First-principles data

| formula | space group | case | functional | remark | calculated minimum direct energy gap [eV] | experiment |
|---|---|---|---|---|---|---|
| monoclinic Sn3GeO4 | C2/m, monoclinic | under an applied pressure of 3 GPa | GLLB-SC | - | 2.937 | - |
| tetragonal Ba2ZrTiO6 | P4mm, tetragonal | under uniaxial strain of -1% in the [100] direction | DFT-LDA | - | 2.477 | - |
| rhombohedral Ga2S3 | R-3c, rhombohedral | - | PBE0@PBE | - | 2.403 | Ga2S3 (Cc): band gap = 3.4 eV |
| trigonal K3NaSe2O8 | - | - | SCAN | - | 4.509 | - |
| wurtzite GaP | P63mc | - | WC | - | 1.267 | GaP (P63mc): band gap = 2.19 eV (nanostructure, film, 10 K, photoluminescence excitation) |
| Sn2GeSiO8 | Pmmm | +1% biaxial strain in the (100) plane | r²SCAN | - | 1.974 | - |
| tetragonal LuNbO4 | P-4m2, tetragonal | - | revPBE | - | 2.025 | - |
| wurtzite MgTe | - | - | GGA-PBEsol | - | 2.408 | band gap = 3.49 eV (β, wurtzite, direct) |
| rhombohedral MgZnSn2O6 | R3, rhombohedral | under an applied pressure of 4 GPa | HSE06@PBE | - | 4.028 | - |
| monoclinic HfSi5N8 | Pm, monoclinic | (001) biaxial strain, ε = +1.2% | HSE06@PBE | - | 4.521 | - |
| trigonal W3MoSSe7 | P3m1, trigonal | (0001) biaxial strain, ε = +2% | r²SCAN+rVV10 | - | 1.045 | - |
| Mg2Cd2SeTe3 | C2 | - | optB86b-vdW | - | 1.424 | - |
| W4S5Se3 | Pm | -0.5% biaxial strain in the (001) plane | GW (G₀W₀@PBE) | - | 1.509 | - |
| rhombohedral SiGe | R-3m, rhombohedral | (11-20) biaxial strain, ε = -1.5% | PBE0@PBE | - | 1.999 | - |
| h-BN | - | (0001) biaxial strain, ε = -0.75% | HSE06@PBE | - | 4.904 | BN (hexagonal (h-BN), P63/mmc): smallest direct gap = 6.4 eV (film, 300 K, photocurrent spectroscopy) |
| zincblende GaSb | F-43m, cubic | under uniaxial strain of -1.6% in the [001] direction | DFT-LDA | doubtful: the gap is so narrow that the bands may be crossed or inverted | 0.061 | unstrained GaSb (sphalerite, F-43m): band gap = 0.72 eV (at Γ) |
| monoclinic Ge2SeTe | Cm, monoclinic | - | GGA-PBEsol | - | 0.204 | - |
| Hf4ZrSe10 | P-3m1 | - | HSE06@PBE | - | 2.059 | - |
| ZrPtS4 | P2/m | +1.2% uniaxial strain along [010] | HSE06@PBE | - | 1.765 | - |
| rhombohedral Mg2ZrSiO6 | R3, rhombohedral | lattice parameters set to Mg2GeSiO6 values | RPBE | - | 5.171 | - |
| TiSiO4 | Cmmm | -0.8% biaxial strain in the (001) plane | HSE | - | 2.653 | - |
| Na2TaNbO6 | R3 | +0.75% shear strain between [1-100] and [0001] | GGA-PBEsol | - | 4.316 | - |
| monoclinic Cu3In2AlO6 | C2/m, monoclinic | (001) biaxial strain, ε = +3% | GGA-PBE | - | 1.017 | - |
| hexagonal YPbPI2 | P-6m2, hexagonal | - | PBE+D3(BJ) | - | 0.954 | - |
| tetragonal Pb3MgSnS5 | I4mm, tetragonal | - | DFT-LDA | - | 0.171 | - |
| rhombohedral ScAlO3 | R3c, rhombohedral | (0001) biaxial strain, ε = +3% | GGA-PBEsol | - | 4.444 | - |
| alpha-Ge3N4 | - | - | PW91 | - | 2.324 | - |
| Ba2ZnWO6 | Fm-3m | -1.2% uniaxial strain along [110] | GLLB-SC | - | 5.189 | - |
| β-SnS | - | - | HSE06@PBE | - | 1.013 | SnS (orthorhombic puckered-layer (Pmcn), Pnma): smallest direct gap = 1.28 eV (300 K, polarized reflection/transmission) |
| rhombohedral ZnHfP2 | R3m, rhombohedral | under an applied pressure of 4 GPa | HSE06@PBE | - | 2.355 | - |
| BeCl2 | Ibam | on the lattice of BeBr2 | PBE0@PBE | - | 8.568 | - |
| Mg4SeTe3 | P3m1 | -1% biaxial strain in the (0001) plane | HSE06@PBE | - | 2.853 | - |